Simulation summary

Q: What does DFT (PBEsol) give for FeB-type YPt (Pnma)?
A: The cell volume per atom is 21.4 Å³/atom.

Q: What does OFR2 give for marcasite-type RuAs2 (Pnnm)?
A: The calculated direct gap Eg^dir is 0.85 eV.

Q: What does r2SCAN0 give for A15 Nb3Au?
A: The formation enthalpy is -0.15 eV/atom.

Q: What does vdW-DF3-opt2 give for Os2Si3 (Pbcn)?
A: The cell volume per atom is 14.1 Å³/atom.
Experimentally, it has a volume of 13.74 Å³/atom (diffraction).

Q: What does BLYP give for magnetoplumbite-type SrFe12O19?
A: The cell volume per atom is 10.8 Å³/atom.
In experiments on SrFe12O19 (P63/mmc), the volume is 10.81 Å³/atom (293 K, diffraction).

Q: What does r2SCAN+D4 give for B2 ZrIr?
A: The total magnetic moment per atom is 0.00 μB per atom.

Task: estimate the r2SCAN0 result for rock-salt MgS (Fm-3m).
Answer: c33 156 GPa, c44 61.9 GPa and c66 61.9 GPa

Task: estimate the DFT (PBEsol) result for Pr2Te4O11 (C2/c).
Answer: cell volume per atom 15.3 Å³/atom
Measurements on Pr2Te4O11 (C2/c) find a volume of 15.30 Å³/atom (diffraction).

Task: estimate the revPBE+D3 result for B2 NiAl (Pm-3m).
Answer: c33 238 GPa, c44 145 GPa and c66 145 GPa
Experimentally, it has a C44 of 116.8 GPa (single crystal).

Q: What does r2SCAN+U give for orthorhombic YTiO3 (remark: the highest polar mode's)?
A: The transverse optical phonon frequency at the Γ point is 553 cm-1.

Task: estimate the revPBE result for wolframite-type MgMoO4.
Answer: formation enthalpy -2.13 eV/atom
In experiments on MgMoO4 (monoclinic, C2/m), the formation enthalpy is -1400.4 kJ/mol (298 K).

Task: estimate the r2SCANh result for rock-salt LaP (Fm-3m).
Answer: unit-cell parameter a 6.074 Å
When LaP (Fm-3m) is measured, a = 6.01 Å (rock-salt).

Task: estimate the r2SCAN+D4 result for SrAuSi3 (I4mm).
Answer: longitudinal wave velocity vl 4.95 km s⁻¹, transverse sound speed cT 2.74 km s⁻¹ and Debye temp. 338 K
As measured, SrAuSi3 (I4mm) has a Debye temperature of 410 K (BaNiSn3 type, polycrystal, calorimetric, specific heat).

Task: estimate the r2SCAN, corrected for spin-orbit coupling result for tetradymite-type Sb2Te2Se.
Answer: formation enthalpy -0.18 eV/atom

Task: estimate the revPBE result for Zr5Ge3 (P63/mcm).
Answer: cell volume per atom 20.2 Å³/atom

Q: What does revPBE give for B2 NiGa (Pm-3m)?
A: The unit-cell parameter a is 2.937 Å.
In experiments on NiGa (Pm-3m), a = 2.879 Å (β, CsCl type).